DFT results

Mo2Zn [P-3m1], (10-10) surface, 7.7 Å film by r2SCAN meta-GGA => work function φ 3.77 eV
hexagonal Zn2IrGe [No. 194] by r2SCAN meta-GGA => a 4.155 Å, c lattice constant 8.249 Å, D_calc 10.65 g/cc, ⟨dNN⟩ 2.519 Å, shortest interatomic distance 2.399 Å
tetragonal ZrScP2(110) surface [No. 123], thickness t = 7.9 Å by r2SCAN meta-GGA => E_surf 0.80 J/m^2
cubic AlZnPtRu [No. 216] by rev-vdW-DF2 => near-Fermi-level density of states (DOS, window half-width ≈ 0.4 eV) 0.334 states/eV per atom
hexagonal GaSc3O [No. 194] by DFT (PBEsol) (remark: without LO-TO splitting) => top zone-centre optical mode 609 1/cm
CuRh2O4 [Fd-3m], neutral Cu vacancy, 28-atom cell by r2SCAN meta-GGA => near-Fermi-level density of states (DOS, window half-width ≈ 0.4 eV) 0.669 states/eV per atom, spin polarization near EF -48.56 %, total spin magnetic moment of the cell 4.99 Bohr magnetons, maximum site-projected spin moment 0.420 Bohr magnetons
monoclinic W3Si5C8 [No. 8] by HSE12s => near-Fermi-level density of states (DOS, window half-width ≈ 0.4 eV) 0.149 states/eV per atom
tetragonal In5CuS4Se4 [No. 111] by r2SCAN meta-GGA => a 5.713 Å, c lattice constant 11.34 Å
PbSnSTe [P21/m], (110) surface, 11.0 Å film by r2SCAN meta-GGA => VBM depth below vacuum 4.56 eV
trigonal Rb2Sb2Al2O7 [No. 164], chlorine-on-oxygen substitution (ClO) (5-fold site), site fraction 1/14 by MS-B86bl => total spin magnetic moment of the cell 1 Bohr magnetons, maximum site-projected spin moment 0.298 Bohr magnetons
CaTlI3 [P21/m], sheet, 2 layers by r²SCAN+rVV10 => cleavage energy 0.23 J/m^2
MnO2, (001) film, about 10 Å thick, with Se for the outermost O by PBEsol+DMFT => largest screened d-shell local moment in the paramagnetic phase 3.479 Bohr magnetons, maximum equal-time d-shell moment 3.683 Bohr magnetons
trigonal diiron silicide (Fe2Si) [No. 164], bismuth-on-silicon substitution (BiSi), site fraction 1/12 by HSE12 => near-Fermi-level density of states (DOS, window half-width ≈ 0.4 eV) 0.296 states/eV per atom, spin polarization near EF -44.02 %, total spin magnetic moment of the cell 58.81 Bohr magnetons, maximum site-projected spin moment 3.122 Bohr magnetons
CoCuAl [P21/m], (100) surface, 7.7 Å film by HSE06 hybrid DFT (remark: doubtful: it includes the strain energy of another functional's geometry) => E_surf 1.78 J/m^2
TlMnSbI6 [P312] by PBEsol+DMFT => largest screened d-shell local moment in the paramagnetic phase 4.871 Bohr magnetons, maximum equal-time d-shell moment 4.884 Bohr magnetons
trigonal Al3Co4Ti2 [No. 164], neutral cobalt vacancy (VCo) (8-fold site), 36-atom host supercell, chemical potentials taken from the elemental phases by SevenNet-0 (machine-learned potential) => ΔEf 1.03 eV
monoclinic CrCoS2Br2 [No. 11], 2D form, 2 monolayers by rev-vdW-DF2 (remark: doubtful) => cleavage energy 0.34 J/m^2
Hf2Pd2Te7Cl [P-3m1], middle pair by optB88-vdW => near-Fermi-level density of states (DOS, window half-width ≈ 0.4 eV) 0.549 states/eV per atom
fergusonite lanthanum niobate, cadmium-on-niobium substitution (CdNb), site fraction 1/4 by DFT (PBEsol) => total spin magnetic moment of the cell 3 Bohr magnetons, maximum site-projected spin moment 0.548 Bohr magnetons
chalcopyrite silver gallium selenide, germanium-on-selenium substitution (GeSe), site fraction 1/16 by HSE06 hybrid DFT => theoretical largest gap near EF 0.940 eV, theoretical E_LUMO − E_HOMO 0.940 eV; vs lab value: undoped AgGaSe2 (I-42d): band gap 1.7 eV (optical absorption edge)
HfTiNbSn, (110) film, about 12 Å thick, with Pb for the outermost Sn by HSE06 hybrid DFT => theoretical bandgap 0.00 eV
tetragonal Al5NiMo2 [No. 123], rhenium-on-molybdenum substitution (ReMo) (next to 12 Al), site fraction 1/8 by r2SCAN meta-GGA => near-Fermi-level density of states (DOS, window half-width ≈ 0.4 eV) 0.585 states/eV per atom
SrBiO3 [R-3], (11-20) surface, 9.1 Å film by MACE-MPA-0 (machine-learned potential) => E_surf 0.52 J/m^2
orthorhombic BiIn2Au3(010) surface [No. 63], thickness t = 11.5 Å by r2SCAN meta-GGA => work function φ 4.12 eV
triclinic CaAsP2 [No. 2] by HSE06 hybrid DFT => theoretical bandgap 0.40 eV
tetragonal CoTi4 [No. 87], iron-on-cobalt substitution (FeCo), site fraction 1/5 by HSE06 hybrid DFT => near-Fermi-level density of states (DOS, window half-width ≈ 0.4 eV) 0.844 states/eV per atom
monoclinic Sn6Si3Ge [No. 8] by N12 (remark: doubtful: it includes the strain energy of another functional's geometry) => Sn3Si2–Sn3Ge2 mixing energy (Imm2 endmembers as reference) 3.428 meV/atom
Y2HfRh2 [P4/mbm], (100) surface, 6.9 Å film by v2-sregTM => work function φ 3.41 eV
rhombohedral Nb3Ta2TiC3 [No. 146], zirconium-on-titanium substitution (ZrTi), site fraction 1/4 by r2SCAN meta-GGA => near-Fermi-level density of states (DOS, window half-width ≈ 0.4 eV) 0.504 states/eV per atom
tetragonal ZnNiYSi2 [No. 119], neutral nickel vacancy (VNi), periodic cell with 25 atoms by DFT (PBEsol) => near-Fermi-level density of states (DOS, window half-width ≈ 0.4 eV) 0.260 states/eV per atom
hexagonal PtTi6Ge2(10-10) surface [No. 189], thickness t = 6.2 Å by GAM (remark: doubtful: it includes the strain energy of another functional's geometry) => E_surf 2.45 J/m^2
monoclinic Hf2S3Se [No. 6], 2D form, 2 monolayers by DFT-LDA => directional harmonic mean hole mass ⟨1/mh*⟩⁻¹ 0.211 m_0